PBEsol run on ordered ReS1.5Se0.5 [P3m1, trigonal] finished: density of states within about 0.2 eV of the Fermi level = 0.758 states/eV per atom
revTPSS run on Ag3Ni3Mo2 [Pm, monoclinic] finished: density of states within about 0.2 eV of the Fermi level = 0.825 states/eV per atom
MACE-MPA-0 (machine-learned potential) run on InGaAl2O6 [Cm] finished: bulk modulus = 141 GPa
PW91 run on TaBiS2 [R-3m, rhombohedral] finished: calculated band gap = 0.00 eV
PET-OMAD-S (machine-learned potential) run on ordered Cd0.25Zn0.75S0.25Se0.75 [R3m, rhombohedral] finished: lowest optical phonon at the zone centre (negative if imaginary) = 56.29 cm⁻¹
PBE run on ordered Cs0.5Rb0.5CdF3 [Fm-3m, cubic], +2% strain along [111], no Poisson relaxation finished: energy relative to the unstrained cell = 1.277 meV/atom, uniaxial stress, positive in tension = 1.515 GPa
PBE run on MgO [R-3m], +0.5% biaxial strain in the (0001) plane finished: mean electron mass = 0.39 electron masses
PBE0@PBE run on ZrSrBaGeO6 [F-43m, cubic] finished: calculated smallest direct gap = 6.836 eV
HSE06@PBE run on Bi2OSe2, sheet, fixed Bi2OS2 cell finished: electron affinity = 3.92 eV
PBEsol run on SnSe2, sheet, in-plane strain: +3%, biaxial (remark: doubtful) finished: hole mass (harmonic mean over directions) = 0.362 m_e
r²SCAN run on Ge4Si5C5 [Cm, monoclinic], under uniaxial strain of -3.6% in the [100] direction finished: longest distance from Si to its first shell of neighbours = 2.311 Å, mean transverse strain = 0.968 %
LDA run on ordered W0.5Mo0.5Se2 [P-6m2, hexagonal] finished: shear modulus (Hill average) = 42.36 GPa, Young's modulus (Hill average) = 101.3 GPa, elastic constant C11 = 204.9 GPa, elastic constant C12 = 43.36 GPa, elastic constant C13 = 13.36 GPa
PET-OMAD-S (machine-learned potential) run on PtAg3 [Pm-3m, cubic], biaxially strained by +1.5% in the (001) plane finished: volume = 16.2 Å³ per atom
MACE-MPA-0+D3(BJ) (machine-learned potential) run on half-Heusler SnPtZr finished: longitudinal speed of sound in a polycrystal = 4.599 km/s, transverse speed of sound in a polycrystal = 2.297 km/s, elastic Debye temperature = 276.8 K
PBE run on ordered Mg0.8Zn0.2S [I4/m, tetragonal] finished: lowest optical phonon at the zone centre (negative if imaginary) = 32.01 cm⁻¹
PBE run on Nb2CSi [Pmmn, orthorhombic], at 3 GPa finished: longest distance from Nb to its first shell of neighbours = 2.378 Å, change in volume = -1.559 %
GLLB-SC run on ordered W0.2Mo0.8S2 [Cm, monoclinic] finished: hole mass (harmonic mean over directions) = 0.691 m_e
PBE run on gamma-Ge3N4 [Fd-3m] finished: energy relative to the P63/m structure = 104.3 meV/atom
PBEsol run on NbLi3S4 [P-43m, cubic] finished: density = 1.850 g/cm³, mean distance to the nearest neighbour = 2.357 Å, lattice constant a = 6.011 Å, mean distance from the Li site to its 4 nearest neighbours = 2.510 Å [measured: NbLi3S4 (rock salt): density = 2.92 g/cm³ (powder, mechanochemically prepared, may contain amorphous phase, gas pycnometry)]
PBE run on HfSiC2 [R3m, rhombohedral], +1.5% strain along [1-100], no Poisson relaxation finished: lowest optical phonon at the zone centre (negative if imaginary) = 133.0 cm⁻¹, mean electronic relative permittivity = 11.74, long-wavelength refractive index (mean over directions) = 3.426
PET-OMat-S (machine-learned potential) run on hexagonal close-packed Ag, under biaxial strain of -3% in the (0001) plane, other dimensions fixed finished: energy relative to the unstrained cell = 21.80 meV/atom, mean in-plane stress, positive in tension = -7.402 GPa
PBEsol run on Ni finished: elastic constant C12 = 185.2 GPa, elastic constant C44 = 151.8 GPa, largest spin moment on one atom = 0.659 μB, Poisson's ratio (Hill average) = 0.294, longitudinal speed of sound in a polycrystal = 6.348 km/s, transverse speed of sound in a polycrystal = 3.430 km/s [measured: C12 = 147.3 GPa (single crystal, 293 K, adiabatic), C44 = 118.5 GPa (single crystal, 298 K, demagnetised), ordered moment = 0.62 μB (for Ni, neutron scattering), Poisson's ratio = 0.3 (fcc, 298 K), longitudinal speed of sound = 6030 m/s, transverse speed of sound = 3078 m/s (293 K, unmagnetised, hard)]
LDA run on Ta2GeC [P3m1, trigonal] finished: density of states at the Fermi level = 0.587 states/eV per atom, mean Fermi velocity = 3.402 10⁵ m/s
MACE-MPA-0 (machine-learned potential) run on Ni3Ti3GeSi2 [P-62m, hexagonal] finished: bulk modulus = 149 GPa